With r²SCAN+rVV10, we obtain for Nb6NiCu (I4/mmm) an average volume per atom of 16.2 Å³/atom.

Calculations on CaAu2AgAl2 (P-3m1) with MACE-MPA-0 (machine-learned potential) yield an average volume per atom of 19.9 Å³/atom.

With r2SCAN, we obtain for C54 TiSi2 an average volume per atom of 14.0 Å³/atom. Measurements on it find a volume of 14.14 Å³/atom (diffraction).

With r²SCAN+rVV10, we obtain for Rb2PdSSe (Imm2) an average volume per atom of 27.3 Å³/atom.

With PBEsol, we obtain for Ti2RhN (R-3m) an average volume per atom of 12.0 Å³/atom.

With r²SCAN+rVV10, we obtain for SrTcO3 (C2/m) an average volume per atom of 14.8 Å³/atom.

With PET-OMat-S (machine-learned potential), we obtain for BaMgAgGa (R3m) an average volume per atom of 28.9 Å³/atom.

With HSE06, we obtain for Y2Ni2Al3Ga (Cm) an average volume per atom of 17.6 Å³/atom.

With HSE06, we obtain for Ba3SrPd4Te4 (C2) an average volume per atom of 28.9 Å³/atom.

Calculations on Hg3Cd3Se2Te4 (Pmm2) with PBEsol yield an average volume per atom of 32.4 Å³/atom.

Calculations on SrY2F8 (C2) with LDA yield an average volume per atom of 12.2 Å³/atom.

With r²SCAN+SOC, we obtain for Zr3MoZn2 (Cmmm) an average volume per atom of 18.5 Å³/atom.

With MACE-MPA-0 (machine-learned potential), we obtain for Ni6In2N (Fm-3m) an average volume per atom of 12.3 Å³/atom.

Calculations on AlInGa2O6 (P31) with MACE-MPA-0 (machine-learned potential) yield an average volume per atom of 14.9 Å³/atom.

With PET-OMAD-S (machine-learned potential), we obtain for AgSbS2 (P2/c) an average volume per atom of 20.7 Å³/atom. Experimentally, AgSbS2 (C2/c) has a volume of 23.17 Å³/atom (diffraction).

With r²SCAN+rVV10, we obtain for Ag4Ta3NbO12 (Im-3m) an average volume per atom of 12.3 Å³/atom.

With PET-MAD-S 1.6 (machine-learned potential), we obtain for Sc5Ag4Al (P4/mmm) an average volume per atom of 19.9 Å³/atom.

Calculations on Ru5Pt4 (I4/mmm) with SevenNet-l3i5 (machine-learned potential) yield an average volume per atom of 14.6 Å³/atom.

With PBEsol, we obtain for Sc3ZnO (Pm-3m) an average volume per atom of 16.0 Å³/atom.

Calculations on W2CoRuCu3Ni (C2/m) with PBEsol yield an average volume per atom of 12.5 Å³/atom.

Calculations on NbInS2 (P-6m2) with PBEsol yield an average volume per atom of 20.1 Å³/atom.

Calculations on Zr2Pd2Au (Cmcm) with PET-OMat-S (machine-learned potential) yield an average volume per atom of 18.6 Å³/atom.

Calculations on Hf3Te (I-4) with PBEsol yield an average volume per atom of 21.4 Å³/atom.

With PBEsol, we obtain for BiGaO3 (R-3) (remark: doubtful: it relaxed to a cell whose proportions differ from the given one's by over 8%) an average volume per atom of 14.6 Å³/atom.

Calculations on Y3Au2Ge4 (C2/m) with PBEsol yield an average volume per atom of 20.7 Å³/atom.

With r²SCAN+D3(BJ), we obtain for LiScI4 (C2/m) an average volume per atom of 34.2 Å³/atom.

With PET-OMat-S (machine-learned potential), we obtain for Co2Pt2Ni3 (I4/mmm) an average volume per atom of 12.4 Å³/atom.

With PBEsol, we obtain for La2Pd2O5 (P42/m) an average volume per atom of 13.7 Å³/atom. Measurements on it find a volume of 14.05 Å³/atom (diffraction).

With r2SCAN, we obtain for W4Pt4Ag3Au (I4mm) an average volume per atom of 16.1 Å³/atom.

With MACE-MPA-0 (machine-learned potential), we obtain for Ti12Zn3Sn (Im-3m) an average volume per atom of 16.7 Å³/atom.

Calculations on eta-AuSn4 (Ccce) with PBEsol yield an average volume per atom of 24.8 Å³/atom. In experiments on AuSn4 (Aea2), the volume is 24.84 Å³/atom (diffraction).

Calculations on Au10ZnAgSb2 (I4/mmm) with PBEsol yield an average volume per atom of 18.9 Å³/atom.